Calculated properties

InP ((110)-plane biaxial strain: -1.2%) was studied in DFT-LDA, where its cell volume per atom equals 24.3 Å^3/atom. Experimentally, unstrained InP (F-43m) has a volume of 25.41 Å³/atom (diffraction).
Cd2SSe [#123] was studied in GGA-PBEsol, where its cell volume per atom equals 21.1 Å^3/atom.